When K2CdSnBr6 [R3] is calculated with r2SCAN, the conduction-band effective mass is 0.40 m₀.
We ran HSE06 on Ag3LaGa2O6 [C2/m] (-2% uniaxial strain along [100]) and found that its calculated minimum vertical band gap is 2.281 eV, its E_strain is 2.657 meV per atom and its uniaxial normal stress (compression negative) is -3.020 GPa.
We ran MGGAC on HgSiSe [P21/m] (remark: doubtful) and found that its index of refraction n for 589 nm light is 3.297 and its extinction coefficient at 589 nm is 4.081.
We ran OFR2 on BaSrFe2O6 [P4/mmm] and found that its magnetic moment per atom is 0.73 μB/atom.
We ran PBEsol on Sc2CoAs [Amm2] (-1.2% biaxial strain in the (010) plane) and found that its average DOS within approximately ±0.2 eV of the Fermi level is 0.765 states/eV per atom, its Fermi velocity averaged over the Fermi surface is 2.202 10⁵ m/s, its E_strain is 2.898 meV per atom and its mean in-plane normal stress in the tension-positive convention is -2.111 GPa.
When Pd6NiAu [P4/mmm] (spin-restricted) is calculated with WC, the average DOS within approximately ±0.4 eV of the Fermi level is 1.806 states/eV per atom.
We ran HSE12s on Hf2ZrCrN4 [Pmmm] and found that its atomic volume is 11.1 Å³/atom.
When Mg2ZrSnO6 [R3] is calculated with MACE-MPA-0 (machine-learned potential), the atomic volume is 11.8 Å³/atom.
We ran N12-SX on 1T-niobium diselenide [P-3m1] (uniaxial strain ε = -1.2% along [11-20]) and found that its average DOS within approximately ±0.2 eV of the Fermi level is 0.424 states/eV per atom and its Fermi velocity averaged over the Fermi surface is 6.363 10⁵ m/s.
We ran PBEsol on VPtSe2Te2 [P-6m2] and found that its magnetic moment per atom is 0.10 μB/atom.
When Au2CuSnTe4 [I-42m] is calculated with r²SCAN+SOC, the atomic volume is 30.2 Å³/atom.
When HfTiGe2O8 [I-4] ((001)-plane biaxial strain: -0.8%) is calculated with HSE06+BSE, the binding energy of the lowest Q = 0 exciton is 0.779 eV, the lowest bright exciton energy is 3.627 eV, the reflectivity R(λ = 589 nm) is 15.06 % and the index of refraction n for 589 nm light is 2.268.
We ran PBEsol on MgMnAu2 [Fm-3m] and found that its average DOS within approximately ±0.2 eV of the Fermi level is 0.440 states/eV per atom, its Fermi velocity averaged over the Fermi surface is 8.053 10⁵ m/s, its spin polarization P close to the Fermi level is -33.79 % and its maximum local spin moment is 3.828 μ_B.
We ran DD-RSH-CAM on Hf2ZrGeO8 [Cmmm] and found that its calculated band gap is 5.29 eV.
When H3CdSI3 [P1] is calculated with PET-MAD-S 1.6+D3(BJ) (machine-learned potential), the atomic volume is 28.1 Å³/atom.
We ran SOGGA on In2Al5As4Sb3 [R3m] (uniaxial strain ε = +0.75% along [0001]) and found that its E_strain is 0.444 meV per atom and its uniaxial normal stress (compression negative) is 0.726 GPa.
When 1T'-tantalum ditelluride (P = 6 GPa) is calculated with rev-vdW-DF2, the average DOS within approximately ±0.2 eV of the Fermi level is 0.360 states/eV per atom.
When delafossite silver indium oxide [R-3m] is calculated with optPBE-vdW, the atomic volume is 15.4 Å³/atom. Measurements on it find a volume of 14.63 Å³/atom (diffraction).
We ran PBEsol on Au5Zn4Sn [P4/mmm] (remark: without LO-TO splitting) and found that its highest Γ-point phonon frequency is 161 cm-1.
We ran HISS on Sc3UCo6Ge2 [P3m1] ((0001)-plane biaxial strain: +3%, cell clamped out of plane) and found that its calculated band gap is 0.00 eV.
When Nb4Mn4Ni4GaSi3 [P-43m] is calculated with PBEsol, the average DOS within approximately ±0.4 eV of the Fermi level is 0.911 states/eV per atom, the spin polarization P close to the Fermi level is 5.70 % and the maximum local spin moment is 0.472 μ_B.
We ran MACE-MPA-0 (machine-learned potential) on Pd2NiSiGe2 [P-4m2] (remark: without LO-TO splitting) and found that its highest Γ-point phonon frequency is 266 cm-1.
We ran MACE-MPA-0 (machine-learned potential) on KLiMnCl6 [P312] (remark: without LO-TO splitting) and found that its highest Γ-point phonon frequency is 326 cm-1.
When Pd2C [I4/mcm] is calculated with PET-MAD-S 1.6 (machine-learned potential) (remark: without LO-TO splitting), the highest Γ-point phonon frequency is 234 cm-1.